First-principles data

* WAu2S4 [C2/m, no. 12]: DFT-LDA density of states within about 0.4 eV of the Fermi energy 0.321 states/eV per atom
* TaSi5C6 [P3m1, no. 156], +3% biaxial strain in the (0001) plane, other dimensions held: RPBE density of states within about 0.4 eV of the Fermi energy 0.166 states/eV per atom
* Zr3V2S2Se8 [P3m1]: vdW-DF-cx density of states within about 0.4 eV of the Fermi energy 0.430 states/eV per atom, spin polarisation of the electronic states near the Fermi level 60.87 %, largest single-site spin moment (m_max) 1.338 μB
* GaFe2O4 [Imma, no. 74]: DFT (PBEsol) (remark: doubtful) density of states within about 0.4 eV of the Fermi energy 0.522 states/eV per atom, spin polarisation of the electronic states near the Fermi level 11.31 %
* HfZr6CN6 [Cm], -0.75% biaxial strain in the (100) plane: DFT-LDA density of states within about 0.4 eV of the Fermi energy 0.295 states/eV per atom, E_strained − E_unstrained 2.577 meV per atom, avg. in-plane stress (+ = tension) -4.677 GPa
* TiV3O8 [P2/m], +1% biaxial strain in the (001) plane: r2SCAN meta-GGA density of states within about 0.4 eV of the Fermi energy 0.416 states/eV per atom, spin polarisation of the electronic states near the Fermi level 99.76 %, largest single-site spin moment (m_max) 1.308 μB, E_strained − E_unstrained 1.959 meV per atom, avg. in-plane stress (+ = tension) 3.324 GPa
* Cr5TaN6 [C2/m, no. 12]: DFT-LDA density of states within about 0.4 eV of the Fermi energy 0.632 states/eV per atom
* In2FeS4 [Fd-3m, no. 227], no spin: DFT-LDA density of states within about 0.4 eV of the Fermi energy 0.887 states/eV per atom
* HfWNb2O8 [C2/m, no. 12], on the lattice of Nb2WVO8: DFT (PBEsol) density of states within about 0.4 eV of the Fermi energy 0.490 states/eV per atom
* Co3Pt2Si10 [I4/mmm], -1.5% biaxial strain in the (100) plane: DFT-LDA density of states within about 0.4 eV of the Fermi energy 0.231 states/eV per atom
* HgPt2Se3 [P-3m1, no. 164]: DFT (PBE) density of states within about 0.4 eV of the Fermi energy 0.154 states/eV per atom
* Al3B3N4As2 [P3m1, no. 156]: optB88-vdW density of states within about 0.4 eV of the Fermi energy 0.128 states/eV per atom
* ferberite (WFeO4), spins ferromagnetic: r2SCAN meta-GGA density of states within about 0.4 eV of the Fermi energy 0.407 states/eV per atom, spin polarisation of the electronic states near the Fermi level -99.40 %, largest single-site spin moment (m_max) 3.715 μB [experiment: WFeO4 (P2/c): ordered moment 4.75 μB (for Fe, 30 K, neutron powder diffraction)]
* ZrHfSi4 [P2/c]: r2SCAN meta-GGA density of states within about 0.4 eV of the Fermi energy 0.315 states/eV per atom
* Cd4IrSr [Pmma, no. 51], +3% biaxial strain in the (001) plane: DFT (PBEsol) density of states within about 0.4 eV of the Fermi energy 0.448 states/eV per atom, E_strained − E_unstrained 9.690 meV per atom, avg. in-plane stress (+ = tension) 2.184 GPa
* LaCrGe3 [P63/mmc], no spin: DFT (PBE) density of states within about 0.4 eV of the Fermi energy 0.654 states/eV per atom, energy relative to the FM-initialized state 181.6 meV per Cr atom